TiWGe2Si2 in C2, (100)-oriented surface, 8.3 Å thick | DFT (LDA) | calculated VBM–CBM gap 0.00 eV
Pt2Al9 in P2_1/c, (001)-oriented surface, 8.8 Å thick | WC | calculated VBM–CBM gap 0.00 eV
monoclinic ZrO2 in P21/c, (001) surface, 5.2 Å film | DFT (LDA) | calculated VBM–CBM gap 3.79 eV [expt.: bulk ZrO2 (P21/c): band gap = 5.5 eV]
InAlO3 in R32 | GW (G0W0 from PBEsol) | calculated VBM–CBM gap 4.28 eV
Cd2Bi2O4BrCl in Pm | PBE+D3(BJ) | calculated VBM–CBM gap 2.79 eV
Ni2Cu5 in C2/m, (100) surface, 8.2 Å film | DFT (r2SCAN) | calculated VBM–CBM gap 0.00 eV
silver diphosphide (AgP2) in P2_1/c, (001)-oriented surface, 10.7 Å thick | HSE06+D3(BJ) (remark: doubtful: the step to a band edge, which was taken from another method's bands, may not hold here) | calculated VBM–CBM gap 0.35 eV
ordered Mo0.25W0.75S2 in R3m, atomically thin sheet, 1-layer | DFT-PBEsol | calculated VBM–CBM gap 1.74 eV [expt.: Mo0.25W0.75S2 (R3m): optical gap = 1.9 eV (nanostructure, 1 layer, 295 K, reflectance contrast)]
Ba2SrTi3O9 in P-3m1 | DFT (LDA) | calculated VBM–CBM gap 1.80 eV
Co2CuAl, (001)-oriented film, thickness: approx. 8 Å, indexing: ordered cell, substitution: Ti for outermost Al | DFT (r2SCAN) (remark: doubtful) | calculated VBM–CBM gap 0.00 eV
YAlO3 in R-3c | HSE06@PBE | calculated VBM–CBM gap 6.98 eV
Mg3SSe2 in I-4m2, (100) surface, 4.1 Å film | HSE06@PBE | calculated VBM–CBM gap 4.08 eV